DFT results

When Tb7As3Se6 [P-31m, No. 162] is calculated with HSE06 (remark: 4f levels left out), the calculated band-gap energy is 0.78 eV. When Hf7Sn2N6 [P-6m2, No. 187] is calculated with r2SCAN, the V/N is 13.9 Å³ per atom. When BaSrSc6Ti2Os6Sb2 [Pmm2, No. 25] is calculated with r2SCAN, the bulk modulus B is 74 GPa. We ran r2SCAN on the (111) surface of Ni2ZnGe3 [Pn-3m, No. 224] (ISPIN = 1) and found that its surface energy σ is 1.04 J m⁻². We ran r2SCAN on the (001) surface of Ti3Al7 [C2/m, No. 12] and found that its electron work function is 4.53 eV. Experiment gives Zn2GeO4 (R-3) a volume of 13.41 Å³/atom (diffraction). We ran r2SCAN+rVV10 on tetragonal inverse spinel Zn2GeO4 and found that its V/N is 10.3 Å³ per atom. When Ni replacing Cu in chalcopyrite CuAlS2 [I-42d, No. 122] is calculated with r2SCAN, against HSE06's band edges, the donor energy level below the bottom of the conduction band is 2.27 eV, the energy of the defect's acceptor level (E_VBM = 0) is 2.29 eV, the depth of the defect's deepest level from the nearer band edge is 0.89 eV, the acceptor PL peak energy is 2.08 eV and the classical carrier capture barrier ΔEb is 5.85 eV. We ran HSE06 on Cd2Ga6S11 [C2, No. 5] and found that its calculated band-gap energy is 2.76 eV. We ran r2SCAN on GaO [Pbca] and found that its E_f is -1.77 eV atom⁻¹. When Y2Pt5Ga4 [P-3m1, No. 164] is calculated with r2SCAN, the V/N is 18.5 Å³ per atom. When HfRe2N6 [C2/c, No. 15] is calculated with r2SCAN+rVV10, the net magnetic moment μ is 0.00 Bohr magnetons per atom. When the (001) surface of wulfenite (PbMoO4) [I41/a] is calculated with r2SCAN, the surface energy σ is 0.32 J m⁻². When NbPd [Pnma, No. 62] is calculated with r2SCAN, the site magnetic moment (max.) is 0.75 μ_B, the μ_0M_s is 0.41 T, the magnitude of the spin polarization at the Fermi level is 46 % and the ferromagnetic stabilization energy relative to the lowest competing magnetic order is 6 meV per magnetic atom. When the (301) surface of tetragonal zircon BiVO4 is calculated with r2SCAN, the surface energy σ is 0.45 J m⁻². When a neutral C vacancy in W3ReC4 [P-6m2] is calculated with r2SCAN, the ΔM_tot per vacancy is 0.00 μ_B. When MgFe5O9 [P-1, No. 2] is calculated with r2SCAN+U, the E_f is -1.79 eV atom⁻¹. When La15Cu16GaO48 [Cm] is calculated with r2SCAN+U, the net magnetic moment μ is 0.00 Bohr magnetons per atom. When Li3Sb4O12 [P-1, No. 2] is calculated with r2SCAN+rVV10, the E_f is -1.67 eV atom⁻¹. When Mg4CdTeSe4 [Imm2] is calculated with r2SCAN+rVV10, the density is 3.91 g/cm3, the formation energy ΔEcp relative to the most competing phases is 52 meV/atom and the cohesion energy is 3.42 eV atom⁻¹. We ran r2SCAN on Sr5Ta4O15 [P-3m1, No. 164] and found that its elastic shear modulus is 63 GPa and its E-modulus is 164 GPa. When ordered Mg0.75Cd0.25Te [P-43m, No. 215] is calculated with r2SCAN+rVV10, the E_f is -0.90 eV atom⁻¹. When Al2GeS2 [P-3m1] is calculated with r2SCAN+D4, the calculated band-gap energy is 0.00 eV. When MnFe3CoAs4 [Cm, No. 8] is calculated with r2SCAN (remark: the magnetic order is undecided), the net magnetic moment μ is 0.00 Bohr magnetons per atom. When the (01-14) surface of Sr2CaO3 [P-3m1] is calculated with r2SCAN+rVV10, the surface energy σ is 0.78 J m⁻².